crystal & symmetry & system & experiment & functional & remark & result \\
\hline
NaInGeAs & R-3m & - & - & r2SCAN+rVV10 & - & bulk modulus K 43 GPa \\
CoW6Ti3 & P4/mmm & - & - & DFT (r2SCAN) & - & V/N 15.4 Å³ per atom \\
Ti2CoTe5 & P2_1/m & - & - & r2SCAN+rVV10 & the magnetic order is undecided & maximum atomic magnetic moment μ_max 1.88 μ_B; magnetic polarization J 0.00 T; Fermi-level spin polarization magnitude 0.00 %; min(E_non-FM) − E_FM -3 meV per magnetic atom \\
iron selenide & I-4m2 & - & FeSe (P4/nmm): formation enthalpy = -75.3 kJ/mol (298 K) & r2SCAN+rVV10 & - & formation enthalpy -0.25 eV per atom \\
rocksalt scandium arsenide & Fm-3m & - & volume = 20.39 Å³/atom (diffraction) & r2SCAN+rVV10 & - & V/N 20.3 Å³ per atom \\
Ca3Zn2O5 & Cmc21 & - & - & DFT (r2SCAN) & - & V/N 13.1 Å³ per atom \\
VCu3O6 & C2/c & - & - & DFT (r2SCAN) & the magnetic order is undecided & magnetic moment per atom 0.00 μB/atom \\
SnZr2O6 & P-1 & - & - & r2SCAN+rVV10 & - & magnetic moment per atom 0.00 μB/atom \\
MoZrAlS5 & Pca2_1 & - & - & r2SCAN+rVV10 & - & mass density 3.73 g/cc; E_compound − E_competing phases 129 meV atom⁻¹; atomization energy per atom 5.12 eV per atom \\
Sn4Pb2SrBa2 & C2/m & - & - & r2SCAN+rVV10 & - & V/N 35.0 Å³ per atom \\
Hf2Si3Bi2 & Pmmn & - & - & r2SCAN+rVV10 & - & V/N 21.8 Å³ per atom \\
dicopper antimonide & P4/nmm & spin-restricted & Cu2Sb (cuprostibite, P4/nmm): density = 8.42 g/cm³ (calculated from cell, natural mineral, X-ray) & r2SCAN+rVV10 & - & mass density 8.66 g/cc; atomization energy per atom 3.66 eV per atom; density of states at the Fermi level 0.264 per eV per atom \\